Compound; Symmetry; Theory; Calculated bandgap energy [eV]; measured
Gd2CuO4; I4/mmm; HSE; 2.48; band gap 1.41 eV (powder, diffuse reflectance)
Ta2Tl4S11; P-1, triclinic; HSE06+D3; 2.06; -